Cd3PAs (space group P3m1), at 2 GPa by GGA-PBEsol -> volume 21 Å³ per atom
CoNi2Cu2 (space group R3m), biaxially strained by -0.5% in the (0001) plane by MACE-MPA-0 (machine-learned potential) -> energy relative to the unstrained cell 0.665 meV/atom, mean in-plane stress, positive in tension -1.918 GPa
Ba2LiScO4 (space group P4/mmm), biaxially strained by -1% in the (001) plane by HSE -> calculated smallest direct gap 3.213 eV
InAl2As2Sb (space group Imm2) by PET-OMAD-S (machine-learned potential) -> volume 26 Å³ per atom
MnO2 (space group Fm-3m) by GGA-PBEsol -> magnetic moment 1.0 μB per atom
Sr3FeTa2O9 (space group C2) by PBE+U -> magnetic moment 0.3 μB per atom
RuSe2 (space group Pnnm), uniaxially strained by -1.6% along [010] by GGA-PBEsol (remark: doubtful) -> static dielectric constant 26
YLuTa2O8 (space group C2) by MACE-MPA-0 (machine-learned potential) -> bulk modulus 158 GPa
H12CuSnN2O6 (space group P-1), biaxially strained by +3% in the (100) plane by PBEsol+D3(BJ) -> largest spin moment on one atom 0.590 μB
HfCrCSi (space group R3m) by PET-OMat-S (machine-learned potential) (remark: without LO-TO splitting) -> highest zone-center phonon 625 cm⁻¹
MnSe (space group Fm-3m) by GGA-PBEsol -> density of states within about 0.2 eV of the Fermi level 0.654 states/eV per atom, mean Fermi velocity 5.751 10⁵ m/s, spin polarisation near the Fermi level -29.11 %, largest spin moment on one atom 3.851 μB
ordered Cd0.5Zn0.5GeO3 (space group R3), in the CdZnSn2O6 lattice by GGA-PBEsol -> mean distance to the nearest neighbour 1.981 Å, mean distance from the Ge site to its 6 nearest neighbours 1.993 Å
B2 NiZn by GGA-PBEsol -> density of states within about 0.4 eV of the Fermi level 0.477 states/eV per atom
ferroelectric LiTaO3 (space group R3c) by PET-MAD-S 1.6+D3(BJ) (machine-learned potential) -> volume 10 Å³ per atom; vs expt.: volume = 10.56 Å³/atom (diffraction)
NaAlSi (space group P4/nmm) by GGA-PBEsol -> density of states within about 0.2 eV of the Fermi level 0.141 states/eV per atom
RbB2C6 (space group Amm2), on the lattice of CsB2C6 by PW91 -> density of states within about 0.2 eV of the Fermi level 0.229 states/eV per atom
ordered In0.4Al0.6N (space group R3m), biaxially strained by +1% in the (0001) plane by PET-MAD-S 1.6+D3(BJ) (machine-learned potential) -> energy relative to the unstrained cell 3.153 meV/atom, mean in-plane stress, positive in tension 3.902 GPa
CaFCl (space group P4/nmm), +1.5% biaxial strain in the (001) plane by LDA -> lowest optical phonon at the zone centre (negative if imaginary) 145.7 cm⁻¹, mean electronic relative permittivity 3.239, long-wavelength refractive index (mean over directions) 1.800, birefringence (extraordinary less ordinary index) -0.032; vs expt.: unstrained CaFCl (rorisite, P4/nmm): refractive index = 1.668 (at 589 nm, in the basal plane)
calcite-type AlBO3 (space group R-3c) by GGA-PBE -> density 3.496 g/cm³, mean distance to the nearest neighbour 1.499 Å, lattice constant a 4.506 Å, lattice constant c 13.90 Å, mean distance from the Al site to its 6 nearest neighbours 1.945 Å; vs expt.: a = 4.464, c = 13.745 Å (diffraction)
CdNiTiTe4, 2D slab, both in-plane lattice constants changed by +1% by GGA-PBEsol (remark: doubtful) -> work function 4.7 eV
ordered GaP0.25As0.25Sb0.5 (space group Cm), biaxially strained by -1.6% in the (001) plane by GGA-PBEsol -> calculated smallest direct gap 0.208 eV
ordered CdS0.5Se0.25Te0.25 (space group Cm) by GGA-PBEsol -> volume 28 Å³ per atom
Pt2GeSi (space group Pmc21), -1% biaxial strain in the (001) plane by GGA-PBEsol -> lattice constant a 3.617 Å, lattice constant b 5.963 Å, lattice constant c 5.728 Å, density 13.20 g/cm³, mean distance to the nearest neighbour 2.441 Å, shortest distance from Ge to its first shell of neighbours 2.489 Å
ordered W0.5Mo0.5O3 (space group P2_1/m), P21/m ordering, 0% unlike pairs by HSE06@PBE -> calculated band gap 2.6 eV